Simulation summary

WTe₂, Sb on the Te site in a sheet, +1% in-plane biaxial strain, 7.14% Sb doping by HSE (remark: doubtful: the moment doesn't fit the electron count, so bands are partly filled on this k-mesh) => calculated maximum bandgap in the neighbourhood of the Fermi energy 1.208 eV, calculated E_gap (HOMO-LUMO) 0.000 eV, total spin magnetic moment of the cell 0.501 μ_B, maximum site-projected spin moment 0.070 μ_B
monoclinic WMoS₃Se (Cm, No. 8), 2D sheet, number of layers: 3 by vdW-DF-cx (remark: doubtful) => conduction band minimum below the vacuum level 5.14 eV
Al₄Ga₂Se₃S₃, 2D sheet by RPBE (remark: doubtful) => electron effective mass m* 0.54 mₑ
(110) tetragonal SiO₂ surface (I4̄, No. 82), 18.5 Å thin film by GGA-PBE => calculated direct gap Eg,dir 4.107 eV [expt.: bulk SiO2 (P42/mnm): optical gap 8.75 eV (single crystal, 290 K, optical absorption threshold)]
TlGa3Ge4Te4 (Cm), sheet, 2 layers by PBE+D3(BJ) (remark: doubtful) => conduction band minimum below the vacuum level 4.42 eV
triclinic WAl₄ (P1, No. 1), Cd on the Al site (site 7 of 7), 1 out of 24 by GGA-PBE => substitution energy E_sub 1.16 eV
TaSiC2 (P3m1) by GGA-PBEsol => formation enthalpy 0.01 eV atom⁻¹
trigonal Ga₂AlN₂P (P3m1, No. 156), O on the N site (site 4 of 4), 1 out of 12 by PBE+D3(BJ) => density of electronic states g(E) within roughly 0.4 eV on either side of the Fermi level 0.099 states/eV per atom